At the SCAN level, Y2Sc2Se3S [Pm] (remark: doubtful: it includes the strain energy of another functional's geometry) shows a formation energy of -1.98 eV per atom.

According to r2SCAN+D3(BJ), pyrochlore Lu2V2O7 [Fd-3m] (+2.4% uniaxial strain along [110]) has a magnetic moment of 0.18 μB per atom. Experiment gives Lu2V2O7 (Fd-3m) a net moment of 0.176 μB/atom (at 5 K, by magnetisation measurements, on a polycrystal).

At the r²SCAN level, PbO2 [I41/amd] shows a lattice constant a of 4.228 Å, a lattice constant c of 10.75 Å, a density of 8.271 g/cm³, a mean distance to the nearest neighbour of 2.171 Å, a shortest distance from Pb to its first shell of neighbours of 2.171 Å and a longest distance from Pb to its first shell of neighbours of 2.176 Å. Experiment gives PbO2 (β, P42/mnm) a density of 9.375 g/cm³ (single crystal).

According to HSE, IrO2 [P42/mnm] (+1.12% shear strain between [100] and [001]) has a density of states within about 0.2 eV of the Fermi level of 0.375 states/eV per atom, an energy relative to the unstrained cell of 0.523 meV/atom and a shear stress of 1.428 GPa.